formula  symmetry  theory  result  lab value
BaPd(IO3)4  P1  HSE06 hybrid DFT  calculated E_gap 3.86 eV  band gap = 1.97 eV (UV-vis diffuse reflectance)
triclinic B₄H₄S₆  P1  r2SCAN+D4  density 1.52 g/cm^3  -
monoclinic manganese dioxide  C2/m  r2SCAN meta-GGA  cell volume per atom 14.7 Å^3/atom  MnO2 (P42/mnm): volume = 9.24 Å³/atom (diffraction)
tetragonal cesium tetrachloroplatinate  P4/mmm  r2SCAN+rVV10  density 4.02 g/cm^3; ΔE vs. competing phases 45 meV/atom; cohesive energy 3.49 eV atom⁻¹  -